Within GGA-PBEsol, CuAg<sub>2</sub>SrF<sub>8</sub> (I-4, No. 82) is found to have a D(E) averaged from about 0.4 eV below to about 0.4 eV above E<sub>F</sub> of 0.332 states/eV per atom, a spin polarization near E<sub>F</sub> of 27.28 % and a maximum local spin moment of 0.512 μB.

Within MS-B86bl, Sc<sub>4</sub>SbTe<sub>3</sub> (Fmmm, No. 69) is found to have a D(E) averaged from about 0.4 eV below to about 0.4 eV above E<sub>F</sub> of 0.608 states/eV per atom.

USb<sub>2</sub> (P4/nmm, No. 129) (+1% axial strain in the [100] direction) was studied in WC, where its D(E) averaged from about 0.4 eV below to about 0.4 eV above E<sub>F</sub> equals 2.154 states/eV per atom and its maximum local spin moment equals 1.785 μB. Measurements on USb2 (P4/nmm) find an ordered moment of 1.9 μB (for U, at a low temperature, by neutron diffraction, on a single crystal).

Within r²SCAN, PdZrSb (Pnma, No. 62) is found to have a D(E) averaged from about 0.4 eV below to about 0.4 eV above E<sub>F</sub> of 0.465 states/eV per atom.

Within AM05, Pt<sub>2</sub>MnZr (I-4m2, No. 119) (UUD spin structure) is found to have a D(E) averaged from about 0.4 eV below to about 0.4 eV above E<sub>F</sub> of 0.656 states/eV per atom, a spin polarization near E<sub>F</sub> of -7.59 %, a maximum local spin moment of 3.315 μB and an energy difference ΔE with respect to the FM-initialised solution of 81.28 meV per Mn atom.

Within r²SCAN, Ti6NbAl5 (Cmmm) is found to have a D(E) averaged from about 0.4 eV below to about 0.4 eV above E<sub>F</sub> of 0.778 states/eV per atom.

WNb3S7Te (Pm) (+2.4% biaxial strain in the (001) plane, other dimensions held) was studied in v2-sregTM, where its D(E) averaged from about 0.4 eV below to about 0.4 eV above E<sub>F</sub> equals 0.578 states/eV per atom.

Within rSCAN, VMo<sub>3</sub>S<sub>8</sub> (P-6m2, No. 187) is found to have a D(E) averaged from about 0.4 eV below to about 0.4 eV above E<sub>F</sub> of 0.090 states/eV per atom, a spin polarization near E<sub>F</sub> of -37.98 % and a maximum local spin moment of 0.983 μB.

Within r²SCAN, Sn3Ge2Si (P3m1) (-0.75% biaxial strain in the (0001) plane) is found to have a D(E) averaged from about 0.4 eV below to about 0.4 eV above E<sub>F</sub> of 0.128 states/eV per atom, a strain energy E<sub>s</sub> of 1.244 meV/atom and a direction-averaged in-plane stress σ<sub>ip</sub> (positive for tension) of -0.863 GPa.

Sc4AsTeSe3 (P-1) (P-1 order with 44% unlike pairs) was studied in r2SCAN+SOC, where its D(E) averaged from about 0.4 eV below to about 0.4 eV above E<sub>F</sub> equals 0.356 states/eV per atom.

AlAuSc (P-62c, No. 190) ((10-10) plane strained biaxially by +1.6%) was studied in r²SCAN, where its D(E) averaged from about 0.4 eV below to about 0.4 eV above E<sub>F</sub> equals 0.451 states/eV per atom and its direction-averaged in-plane stress σ<sub>ip</sub> (positive for tension) equals 2.862 GPa.

CoFeY<sub>2</sub>Ge<sub>4</sub> (C2, No. 5) ((001) plane strained biaxially by +1.5%) was studied in HISS, where its D(E) averaged from about 0.4 eV below to about 0.4 eV above E<sub>F</sub> equals 0.390 states/eV per atom.